## ZrNb3Pd4Ga4 [Cm]
r²SCAN results
mean distance from Nb to its 12 nearest neighbours: 2.879 Å
mean distance from Zr to its 12 nearest neighbours: 2.889 Å

## In4GaAsSb4 [Imm2]
r²SCAN results
volume: 32.5 Å³ per atom

## NaSr2LiCl6 [R3]
PET-OMAD-S (machine-learned potential) results
energy of formation: -2.23 eV per atom

## SrZrO3 [P21/m]
r²SCAN results
energy of formation: -3.45 eV per atom
experimental value: SrZrO3 (Pnma): formation enthalpy -1767.3 kJ/mol (298 K)

## MgCdTe2 [P-4m2], +2.4% biaxial strain in the (001) plane
GGA-PBEsol results
volume: 34.3 Å³ per atom

## In2H2IBr3 [P3m1, trigonal]
SG4 results
density of states within about 0.2 eV of the Fermi level: 0.193 states/eV per atom

## SiTe2 [Fd-3m, cubic]
GGA-PBEsol results
volume: 25.7 Å³ per atom

## K5BrI4 [I4/mmm]
HSE results
computed band gap: 4.91 eV

## Be2Si2PSb3 [C2, monoclinic]
PBEsol0+SOC results
volume: 21.7 Å³ per atom

## CrSe2 [R-3m, rhombohedral]
r2SCAN+rVV10 results
density of states within about 0.2 eV of the Fermi level: 0.538 states/eV per atom
mean Fermi velocity: 3.937 10⁵ m/s
spin polarisation near the Fermi level: 56.18 %
largest spin moment on one atom: 2.751 μB

## K2CdSiTe4 [I-42m]
HLE17 results
remark: doubtful
hole mass (harmonic mean over directions): 1.328 m_e

## Rb3GaH6 [Fm-3m, cubic]
PET-OMat-S (machine-learned potential) results
volume: 17.9 Å³ per atom

## Al4C2SSe [I-4], +3.6% shear strain between [100] and [001]
DD-PBE0 results
computed band gap: 2.31 eV

## PbSn2ZnS4 [Cm], +1.5% biaxial strain in the (100) plane
r²SCAN results
lowest optical phonon at the zone centre (negative if imaginary): 43.46 cm⁻¹
mean electronic relative permittivity: 8.670
long-wavelength refractive index (mean over directions): 2.945

## AgInCl4 [I-4, tetragonal], under 1.5 GPa
HSE results
computed band gap: 3.96 eV

## W2NbC2Si [Amm2]
GGA-PBEsol results
remark: without LO-TO splitting
top optical phonon: 638 cm⁻¹

## 1T-PdS2 [P-3m1, trigonal], constrained to the PdSe2 lattice
LDA results
remark: without LO-TO splitting
top optical phonon: 292 cm⁻¹
experimental value: PdS2 (Pbca): highest zone-centre phonon 482 cm⁻¹ (film, 10 nm, polarized Raman)

## AgAlTe2O8 [C2/m, monoclinic]
r²SCAN results
mean distance from the Al site to its 6 nearest neighbours: 1.901 Å

## LuSc3GaN5 [R3m, rhombohedral]
GGA-PBEsol results
remark: doubtful: the gap is so narrow that the bands may be inverted
mean electron mass: 0.27 electron masses

## YCs2BiSeS3 [Pm]
GGA-PBEsol results
bulk modulus: 41 GPa

## monoclinic InSe
LDA results
computed band gap: 0.85 eV
experimental value: InSe (phase not stated): band gap 1.2 eV (direct, bulk)

## Cs3RbAg2P2 [Pm, monoclinic]
r2SCAN+D4+SOC results
energy of formation: -0.39 eV per atom

## RbKLi2Se2 [P4mm, tetragonal]
GGA-PBEsol results
volume: 24.9 Å³ per atom

## Sc2RuPt [P4/mmm, tetragonal], +2% (100) biaxial strain
SOGGA results
energy relative to the unstrained cell: 12.13 meV/atom
mean in-plane stress, positive in tension: 5.942 GPa

## Hf3TiSe8 [P1, triclinic]
MS0 results
volume: 22.8 Å³ per atom

## TaMo5 [Cmmm], +2% biaxial strain in the (001) plane
LDA results
density of states within about 0.2 eV of the Fermi level: 0.529 states/eV per atom

## CaMgAgY [F-43m]
HSE results
remark: without LO-TO splitting
top optical phonon: 220 cm⁻¹

## Ti4IrAg [P4/mmm, tetragonal], under 2 GPa
HSE results
volume: 16.0 Å³ per atom

## MnPtCu2 [I4/mmm, tetragonal], uniaxial strain ε = +1.5% along [110]
PET-OMat-S (machine-learned potential) results
energy relative to the unstrained cell: 1.469 meV/atom
uniaxial stress, positive in tension: 2.316 GPa

## Sc3Hf2AlRh6 [Immm], -1.2% biaxial strain in the (010) plane
LDA results
density of states within about 0.4 eV of the Fermi level: 0.625 states/eV per atom

## CsAuTeSe2 [C2/c, monoclinic]
LDA results
remark: doubtful: it includes the strain energy of another functional's geometry
energy of formation: -0.40 eV per atom

## BaZrF6 [Cmme, orthorhombic], +3% (001) biaxial strain
GGA-PBEsol results
lowest optical phonon at the zone centre (negative if imaginary): 36.09 cm⁻¹